rev-vdW-DF2 gives ordered Sn0.5Ge0.5O [Cmc21] a volume per atom of 16.5 Å³ per atom. BLYP predicts that hexagonal close-packed La (+0.8% isotropic strain within the (0001) plane) has a volume per atom of 40.8 Å³ per atom. As measured, unstrained La (Fm-3m) has a volume of 37.30 Å³/atom (diffraction). DFT-r2SCAN gives In3As2Sb [Cm] (Cm order with 50% unlike pairs) a volume per atom of 30.7 Å³ per atom. DFT (LDA) predicts that wurtzite InAs [P63mc] (-0.5% isotropic strain within the (11-20) plane) has a volume per atom of 27.5 Å³ per atom. In the lab, unstrained InAs (F-43m) shows a volume of 27.79 Å³/atom (diffraction). SevenNet-0+D3(BJ) (machine-learned potential) gives LaYAlGaO6 [R3] (+3% isotropic strain within the (0001) plane) a volume per atom of 11.6 Å³ per atom. SevenNet-l3i5+D3(BJ) (machine-learned potential) gives 1T-SnSe2 a volume per atom of 26.2 Å³ per atom. In experiments on it, the volume is 25.74 Å³/atom (diffraction). SevenNet-l3i5 (machine-learned potential) predicts that lithium yttrium vanadium oxide (Li4YVO6) [C2] has a volume per atom of 9.9 Å³ per atom. DFT-PBE gives mercury cadmium telluride (Hg2CdTe3) [C2] (+2.4% isotropic strain within the (001) plane) a volume per atom of 34.9 Å³ per atom.